DFT results

Q: What does DFT (PBEsol) give for Cs2NaInH6 in Fm-3m (at 4.5 GPa)?
A: The average volume per atom is 15 Å^3/atom.

Task: estimate the rev-vdW-DF2 result for Ba2SrS3 in P-3m1, #164.
Answer: formation energy from the elements -2.3 eV atom⁻¹

Q: What does SCAN give for CuSbN2 in I-42d, #122?
A: The calculated electronic band gap is 0.0 eV.

Q: What does HSE06 hybrid DFT give for SnSiO4 in Pmn2_1, #31?
A: The calculated electronic band gap is 4.0 eV.

Q: What does PET-OMat-S (machine-learned potential) give for Cd2MnS3 in P6_3mc, #186 (with the lattice vectors of Cd2ZnS3)?
A: The frequency of the lowest Γ-point optical mode (negative values denote imaginary frequencies) is 24.14 1/cm.

Task: estimate the MS0 result for SrMgZnAl2 in Imm2, #44.
Answer: DOS near E_F (about ±0.2 eV) 0.370 states/eV per atom

Task: estimate the DFT (PBEsol) result for greenockite (cadmium sulfide) (-1% strain applied along the [1-100] axis).
Answer: E_strained − E_unstrained 0.445 meV/atom and uniaxial tensile stress (negative in compression) -0.487 GPa

Task: estimate the DFT (PBEsol) result for ZrTi2TaN4 in P2/m.
Answer: formation energy from the elements -1.7 eV atom⁻¹

Task: estimate the r2SCAN meta-GGA result for Ge6S5Te in C2/m, #12.
Answer: average volume per atom 21 Å^3/atom

Q: What does SevenNet-0 (machine-learned potential) give for ScNi4Zn in F-43m, #216?
A: The frequency of the lowest Γ-point optical mode (negative values denote imaginary frequencies) is 85.80 1/cm.

Q: What does r2SCAN meta-GGA give for InGa2PSb2 in P3m1, #156?
A: The DOS near E_F (about ±0.2 eV) is 0.073 states/eV per atom.

Task: estimate the SevenNet-0 (machine-learned potential) result for Pt5Au in P4/mmm, #123 (+2.4% (001) biaxial strain) (remark: without LO-TO splitting).
Answer: highest phonon wavenumber at q = 0 (without LO–TO splitting) 133 1/cm

Task: estimate the HSEsol result for Ag10PtAu in Fmmm, #69 (-1.5% (100) biaxial strain).
Answer: DOS near E_F (about ±0.4 eV) 0.222 states/eV per atom, E_strained − E_unstrained 3.948 meV/atom and average in-plane stress (tensile positive) -2.537 GPa

Q: What does HSEsol give for Ta5V in P4/mmm?
A: The frequency of the lowest Γ-point optical mode (negative values denote imaginary frequencies) is 48.05 1/cm.

Task: estimate the r2SCAN meta-GGA result for Rb2PdF3Cl in Amm2, #38.
Answer: frequency of the lowest Γ-point optical mode (negative values denote imaginary frequencies) 69.09 1/cm

Q: What does PET-MAD-S 1.6 (machine-learned potential) give for RaBe2AsP in Cmcm?
A: The formation energy from the elements is -0.8 eV atom⁻¹.

Q: What does r2SCAN meta-GGA give for tetragonal strontium molybdate (+0.75% (001) biaxial strain)?
A: The static relative permittivity is 9.
Experimentally, unstrained SrMoO4 (I41/a) has a static permittivity of 9.49 (ceramic, microwave frequency).

Q: What does r2SCAN meta-GGA give for MoPdNi2Ge2 in P4mm, #99 (-0.5% strain applied along the [001] axis)?
A: The DOS near E_F (about ±0.2 eV) is 0.806 states/eV per atom, the E_strained − E_unstrained is 0.172 meV/atom and the uniaxial tensile stress (negative in compression) is -0.850 GPa.

Task: estimate the PBEsol0 result for In5GaP5As in P3m1, #156 ((11-20) biaxial strain, ε_∥ = +2%, ε_⊥ = 0).
Answer: calculated electronic band gap 1.2 eV

Q: What does OFR2 give for W (tungsten)?
A: The DOS near E_F (about ±0.2 eV) is 0.439 states/eV per atom, the average electron speed at the Fermi level is 8.181 10⁵ m/s, the isotropically averaged Drude plasma energy is 7.582 eV and the direction-averaged ρλ is 8.451 10⁻¹⁶ Ω m².
In the lab, it shows a plasma energy of 6.2 eV (295 K, Drude fit). In the lab, W (Im-3m) shows a product of resistivity and mean free path of 10.1 10⁻¹⁶ Ω m² (film, by Fuchs' model, Fuchs-Sondheimer fit of resistivity against thickness).

Task: estimate the WC result for Pb4Cd2S3Se3 in C2/m, #12.
Answer: calculated lowest direct bandgap 0.594 eV

Task: estimate the HSE12s result for MgMnO2 in P4/mmm, #123 (remark: not the ground state).
Answer: highest spin magnetic moment among all atomic sites 4.461 μ_B

Q: What does MACE-MPA-0 (machine-learned potential) give for MgZn2In2Se6 in P1, #1?
A: The average volume per atom is 27 Å^3/atom.

Task: estimate the AM05 result for Ru2Al3 in I4/mmm.
Answer: DOS near E_F (about ±0.2 eV) 0.289 states/eV per atom

Q: What does HSE06 hybrid DFT give for MnIr3Al2 in P-3m1, #164?
A: The calculated electronic band gap is 0.0 eV.

Q: What does DFT (PBEsol) give for CsKS in R-3m, #166?
A: The C33 is 24.68 GPa, the C44 is 9.96 GPa, the polycrystalline Poisson's ratio ν (Hill average) is 0.302, the polycrystalline longitudinal elastic wave velocity v_l is 3.021 km/s, the polycrystalline transverse sound velocity is 1.610 km/s and the Debye temperature Θ_D from the average sound velocity is 159.4 K.

Task: estimate the PET-MAD-S 1.6 (machine-learned potential) result for Li2CdZnAs2 in R3m, #160 (remark: without LO-TO splitting).
Answer: highest phonon wavenumber at q = 0 (without LO–TO splitting) 345 1/cm

Task: estimate the DFT (PBEsol) result for Mg6HfO8 in Fm-3m.
Answer: formation energy from the elements -2.8 eV atom⁻¹

Task: estimate the HISS result for AgIn2 in Fm-3m, #225.
Answer: DOS near E_F (about ±0.2 eV) 0.308 states/eV per atom and average electron speed at the Fermi level 15.21 10⁵ m/s

Q: What does HISS give for ZnSi3 in P-6m2?
A: The average volume per atom is 14 Å^3/atom.

Q: What does r2SCAN meta-GGA give for In4Al4NAs7 in R3m, #160 (P = 2 GPa)?
A: The frequency of the lowest Γ-point optical mode (negative values denote imaginary frequencies) is 26.80 1/cm.

Task: estimate the DFT-LDA result for MnCoNiTl in F-43m (on the lattice of MnCoNiSn).
Answer: DOS near E_F (about ±0.2 eV) 0.705 states/eV per atom, average electron speed at the Fermi level 3.509 10⁵ m/s, spin polarization near E_F -29.40 % and highest spin magnetic moment among all atomic sites 3.126 μ_B